Calculated properties

Crystal & Space group & System & measured & Functional & Remark & Optical index n & Refractive index anisotropy (Δn) \\
\hline
α-SnS & - & - & SnS (Pnma): refractive index 3.6 (single crystal, doped, infrared reflectivity) & r²SCAN0 & of the electrons alone, at long wavelengths & 3.06 & 0.204 \\
thortveitite-type Mn$_{2}$P$_{2}$O$_{7}$ & - & - & refractive index 1.695 (at 589 nm) & DFT (PBE) & of the electrons alone, at long wavelengths & 1.85 & 0.0543 \\
monoclinic B3 Ca4 O10 Pr1 & Cm, no. 8 & - & - & PBE+D3 & of the electrons alone, at long wavelengths & 1.80 & 0.0396 \\
rock-salt NaI & - & - & refractive index 1.775 (NaCl type, at 589 nm, 291 K) & DFT (PBE) & of the electrons alone, at long wavelengths & 1.82 & 0.000 \\
monoclinic Ba3 O13 V4 & C2/c, no. 15 & - & - & HSEsol & of the electrons alone, at long wavelengths & 1.79 & 0.0456 \\
tetragonal O1 Pb1 & P4/nmm, no. 129 & - & refractive index 2.61 (litharge, average index), size of the birefringence 0.13 (litharge, at 671 nm, ordinary minus extraordinary index, Li light) & PBE+D3 & of the electrons alone, at long wavelengths & 2.56 & 0.139 \\
K2CrO4 & Pnma & - & refractive index 1.7261 (tarapacaite, anisotropic crystal) & HSE06+D3 & of the electrons alone, at long wavelengths & 1.63 & 0.0179 \\
zinc-blende BeTe & - & geometry optimized at the r²SCAN+rVV10 level & refractive index 2.65 (at 589 nm) & DFT (r2SCAN) & of the electrons alone, at long wavelengths & 2.63 & 0.000 \\
Ca3Ga3TaSi2O14 & P321 & - & - & revPBE & of the electrons alone, at long wavelengths & 1.86 & 0.0749 \\
trigonal Br2 Co1 & P$\bar{3}$m1, no. 164 & - & - & PBE+U & of the electrons alone, at long wavelengths & 1.95 & 0.438 \\
brucite Mg(OH)$_{2}$ & P$\bar{3}$m1, no. 164 & - & refractive index 1.58 (brucite, at 589 nm), size of the birefringence 0.02 (brucite, at 589 nm, uniaxial positive) & DFT (LDA) & of the electrons alone, at long wavelengths & 1.67 & 0.00875 \\
rock-salt MgS & Fm-3m & - & refractive index 2.271 (at 589 nm, 298 K) & revPBE & of the electrons alone, at long wavelengths & 2.31 & 0.000 \\
trigonal Ba3 Ni1 O9 Ta2 & P$\bar{3}$m1, no. 164 & - & - & RPBE & of the electrons alone, at long wavelengths & 2.30 & 0.0111 \\
geikielite (MgTiO$_{3}$) & R$\bar{3}$, no. 148 & - & refractive index 2.19 (geikielite (hexagonal), mean index) & DFT (r2SCAN) & of the electrons alone, at long wavelengths & 2.08 & 0.274 \\
rock-salt PbTe & Fm-3m & - & refractive index 5.67 (n_infinity, electronic long-wavelength limit) & DFT (LDA) & of the electrons alone, at long wavelengths & 5.74 & 0.000 \\
orthorhombic TbMnO$_{3}$ & - & with r2SCAN cell and atomic positions & - & hybrid DFT (HSE06) & on the structure from r²SCAN, of the electrons alone, at long wavelengths & 2.22 & 0.0892 \\
cubic F2 Pb1 & Fm$\bar{3}$m, no. 225 & - & refractive index 1.7663 (β, at 589.593 nm, 291.65 K) & revPBE+D3 & of the electrons alone, at long wavelengths & 1.80 & 0.000 \\
zinc-blende AlAs & F$\bar{4}$3m, no. 216 & with r2SCAN cell and atomic positions & refractive index 2.95 (at 850 nm) & r²SCAN with independent particles and r²SCAN's gap, at long wavelengths & - & 2.90 & 0.000 \\
orthorhombic As1 O5 Rb1 Ti1 & Pna2$_{1}$, no. 33 & geometry optimized at the r²SCAN+rVV10 level & refractive index 1.872 (single crystal, at 486.13 nm, middle principal value, 293 K), size of the birefringence 0.0782 (at 1064 nm) & DFT (r2SCAN) & of the electrons alone, at long wavelengths & 1.90 & 0.114 \\
α-TeO2 & P41212 & - & refractive index 2.35, size of the birefringence 0.16 (paratellurite, single crystal, at 589 nm) & PBE0 & of the electrons alone, at long wavelengths & 2.13 & 0.119 \\
monoclinic Ba1 Ga2 O8 Si2 & C2/c, no. 15 & - & - & hybrid DFT (HSE06) & of the electrons alone, at long wavelengths & 1.61 & 0.0150 \\
cubic Al1 Nb1 O6 Sr2 & Fm$\bar{3}$m, no. 225 & geometry optimized at the r²SCAN+rVV10 level & - & DFT (r2SCAN) & of the electrons alone, at long wavelengths & 2.06 & 0.000 \\
BaZnP2O7 & P-1 & - & - & PBE+D3 & of the electrons alone, at long wavelengths & 1.74 & 0.0533 \\
Cs2W3O9(TeO3) & P63 & - & - & DFT (PBEsol) & of the electrons alone, at long wavelengths & 2.14 & 0.164 \\